Simulation summary

DFT-PBEsol predicts that Ga2Al3P3Sb2 (space group Imm2) (remark: without LO-TO splitting) has a highest zone-center phonon frequency of 422 cm⁻¹.

DFT (LDA) predicts that Sc₃Ga (space group #221) (remark: without LO-TO splitting) has a highest zone-center phonon frequency of 269 cm⁻¹.

DFT-PBEsol predicts that HfZrLiZn (space group P4mm) (remark: without LO-TO splitting) has a highest zone-center phonon frequency of 427 cm⁻¹.

r2SCAN+D3(BJ) predicts that Na₂HfWO₆ (space group #148) (remark: without LO-TO splitting) has a highest zone-center phonon frequency of 946 cm⁻¹.

HISS predicts that RhAlF6 (space group R-3) (remark: without LO-TO splitting) has a highest zone-center phonon frequency of 698 cm⁻¹.

SevenNet-l3i5 (machine-learned potential) gives Li₂CaOSe (space group #123) (remark: without LO-TO splitting) a highest zone-center phonon frequency of 386 cm⁻¹.

PET-OMAD-S (machine-learned potential) gives PdCu₄Sb (space group #216) (remark: without LO-TO splitting) a highest zone-center phonon frequency of 328 cm⁻¹.

HISS gives BeHg₃S₄ (space group #121) ((001)-plane biaxial strain: +1%, cell clamped out of plane) (remark: without LO-TO splitting) a highest zone-center phonon frequency of 480 cm⁻¹.

SevenNet-l3i5 (machine-learned potential) predicts that Bi2In2S (space group R-3m) (remark: doubtful: it relaxed to a cell whose proportions differ from the given one's by over 8%; without LO-TO splitting) has a highest zone-center phonon frequency of 152 cm⁻¹.

vdW-DF-cx predicts that RbLi₂SbBr₆ (space group #148) (+1.6% biaxial strain parallel to (0001)) (remark: without LO-TO splitting) has a highest zone-center phonon frequency of 295 cm⁻¹.

DFT-PBEsol predicts that CdGa2S3Se (space group P1) (remark: without LO-TO splitting) has a highest zone-center phonon frequency of 350 cm⁻¹.

DFT-r2SCAN predicts that Rb₂Sr₂AsSb (space group #99) (remark: without LO-TO splitting) has a highest zone-center phonon frequency of 148 cm⁻¹.

DFT-r2SCAN gives polar orthorhombic hafnium oxide (space group #29) (under an applied pressure of 5 GPa) (remark: without LO-TO splitting) a highest zone-center phonon frequency of 768 cm⁻¹. As measured, HfO2 (P21/c) at ambient pressure has a highest zone-centre phonon of 773 cm⁻¹ (Raman scattering).

DFT-r2SCAN predicts that YCu₂Si₂ (space group #139) (remark: without LO-TO splitting) has a highest zone-center phonon frequency of 452 cm⁻¹.

DFT-PBEsol gives AgMn₂GaTe₄ (space group #121) (cell parameters taken from AgZn₂GaTe₄) (remark: without LO-TO splitting) a highest zone-center phonon frequency of 210 cm⁻¹.

DFT-PBEsol predicts that CsLiMgS₂ (space group #119) (remark: without LO-TO splitting) has a highest zone-center phonon frequency of 398 cm⁻¹.